Simulation summary

tetragonal Li2PbS4Si [I-42m, #121] / HSE06 / calculated E_g (direct): 3.12 eV; vs lab value: band gap 2.51 eV (tetragonal)
orthorhombic AgLi2NaS2 [Ibam, #72] / GGA-PBE / calculated electronic band gap: 2.46 eV
orthorhombic As [Pmmn, #59] / r²SCAN / volume: 27.2 Å^3/atom; vs lab value: As (R-3m): volume 21.52 Å³/atom (299 K, diffraction)
Bi2As2TeS5 [P-1] / r²SCAN+D4 / volume: 26.2 Å^3/atom
Mn4FeH3 [C2/m] / r²SCAN / volumetric mass density: 6.26 g cm⁻³ / cohesion energy: 3.03 eV atom⁻¹ / density of states at the Fermi energy: 0.426 per eV per atom
hexagonal Gd2NTl [P63/mmc, #194] / r²SCAN / magnetization M: 0.00 μB/atom
Ba2TaMoO6 [P-6m2] / r²SCAN / calculated E_g (direct): 1.29 eV
orthorhombic Na5O4Sc [Pmmn, #59] / HSE06 / calculated E_g (direct): 4.19 eV
rhombohedral LiNa5O6 [R3m, #160] / HSE06 / calculated E_g (direct): 3.42 eV
orthorhombic GeNiU [Pnma, #62] / r²SCAN / volume: 17.9 Å^3/atom
LaAuS [Pnma] / r²SCAN+rVV10 / E_f: -1.56 eV atom⁻¹
tetragonal AgGdSb2 [P4/nmm, #129] / r²SCAN / incompressibility: 69 GPa